Task: estimate the PBEsol result for a superlattice of alternating (110) layers of perovskite SrTiO₃ and BaTiO₃ (1 and 1 cation planes in turn, stress-free, space group Pm, pseudocubic axes a ≤ b) (remark: not checked against measurements).
Answer: cell parameter a 3.950 Å, length of lattice vector b 3.950 Å, unit cell parameter c 3.924 Å, cell volume per formula unit 61.22 Å^3, average cation–anion–cation bond angle between linked octahedra 173.9 ° and maximum angular distortion of the unit cell from 90° 0.1 °

Task: estimate the r2SCAN result for YAuPb in F-43m.
Answer: a-axis lattice constant 6.796 Å
Measurements on it find a = 6.729 Å (MgAgAs type, X-ray powder diffraction).

Q: What does r2SCAN give for wz-AlN:Ca,V with 16.7% Ca and 8.33% V as percentages of all cation sites (stress-free, one quasi-random Al36Ca8V4N48 cell) (remark: not checked against measurements)?
A: The unit-cell parameter a is 3.222 Å and the c lattice parameter is 5.108 Å.

Task: estimate the PBEsol result for polar orthorhombic (Pca21) HfO2 with Tb on 12.5% of the cation sites and compensating vacancies on 3.12% of the O sites (stress-free, one quasi-random Hf28Tb4O62 cell) (remark: not checked against measurements).
Answer: unit-cell parameter a 5.247 Å, unit-cell dimension along the b axis 5.060 Å and c lattice parameter 5.111 Å

Q: What does PBEsol give for polar o-Hf₀.₅Zr₀.₅O₂ with 3.12% of the cations replaced by Ba and 1.56% of the O sites left vacant as compensation ((111) film at +2% biaxial strain, one quasi-random Zr16Hf15BaO63 cell) (remark: not checked against measurements)?
A: The unit-cell parameter a is 5.307 Å, the unit-cell dimension along the b axis is 5.081 Å and the c lattice parameter is 5.113 Å.

Task: estimate the PBEsol result for layered hexagonal (held flat) AlN with Sc on 33.3% of the cation sites (clamped to the wurtzite phase's (0001) plane at +2% biaxial strain, one quasi-random Al32Sc16N48 cell) (remark: not checked against measurements).
Answer: unit-cell parameter a 3.334 Å and c lattice parameter 4.377 Å

Q: What does r2SCAN give for polar o-Hf₀.₅Zr₀.₅O₂ with 12.5% of the cations replaced by Y and 3.12% of the O sites left vacant as compensation ((001) film at 0% biaxial strain, one quasi-random Hf14Zr14Y4O62 cell) (remark: not checked against measurements)?
A: The unit-cell parameter a is 5.273 Å, the unit-cell dimension along the b axis is 5.090 Å and the c lattice parameter is 5.141 Å.

Q: What does LDA give for polar orthorhombic (Pca21) HfO2 ((001) film at +3% biaxial strain) (remark: not checked against measurements)?
A: The unit-cell parameter a is 5.338 Å, the unit-cell dimension along the b axis is 5.127 Å and the c lattice parameter is 4.907 Å.

Q: What does LDA give for boron-doped GaN, hexagonal BN-like polymorph with planarity enforced, 4.17% cation-site doping (stress-free, one quasi-random Ga46B2N48 cell) (remark: not checked against measurements)?
A: The unit-cell parameter a is 3.231 Å and the c lattice parameter is 4.800 Å.

Task: estimate the r2SCAN+rVV10 result for a cell of 16 MgO formula units in the NaCl structure with 2 Be substituting for Mg (one quasi-random cell, (111) film at 0% biaxial strain, space group Cm, pseudocubic axes a ≤ b ≤ c) (remark: not checked against measurements).
Answer: cell parameter a 4.163 Å, length of lattice vector b 4.163 Å, unit cell parameter c 4.179 Å, cell volume per formula unit 18.11 Å^3 and maximum angular distortion of the unit cell from 90° 0.6 °

Q: What does r2SCAN give for yttrium-doped GaN, hexagonal BN-like polymorph with planarity enforced, 16.7% cation-site doping (clamped to the wurtzite phase's (0001) plane at 0% biaxial strain, one quasi-random Ga40Y8N48 cell) (remark: not checked against measurements)?
A: The unit-cell parameter a is 3.292 Å and the c lattice parameter is 5.205 Å.

Q: What does r2SCAN give for polar orthorhombic (Pca21) ZrO2 with Al on 6.25% of the cation sites and compensating vacancies on 1.56% of the O sites ((001) film at 0% biaxial strain, one quasi-random Zr30Al2O63 cell) (remark: not checked against measurements)?
A: The unit-cell parameter a is 5.276 Å, the unit-cell dimension along the b axis is 5.054 Å and the c lattice parameter is 5.082 Å.

Q: What does r2SCAN give for the tungsten nickel boride W₂NiB₂ in Immm (axes a < b < c)?
A: The a-axis lattice constant is 3.190 Å, the length of lattice vector b is 4.543 Å and the unit-cell parameter c is 7.061 Å.

Q: What does LDA give for Li+Ga co-substituted ZnO in the zinc blende structure (cation site fractions: Li 4.17%, Ga 4.17%) (stress-free, one quasi-random Zn44Li2Ga2O48 cell) (remark: not checked against measurements)?
A: The unit-cell parameter a is 4.483 Å.

Q: What does r2SCAN give for CNb₂Sn MAX phase?
A: The a-axis lattice constant is 3.265 Å and the unit-cell parameter c is 13.7842 Å.
Measurements on it find a = 3.241, c = 13.802 Å.

Task: estimate the PBEsol result for O-deficient orthorhombic Pca2_1 Hf₀.₅Zr₀.₅O₂ with uncompensated vacancies on 3.12% of the O sites ((111) film at 0% biaxial strain, one quasi-random Hf16Zr16O62 cell) (remark: not checked against measurements).
Answer: unit-cell parameter a 5.239 Å, unit-cell dimension along the b axis 5.040 Å and c lattice parameter 5.034 Å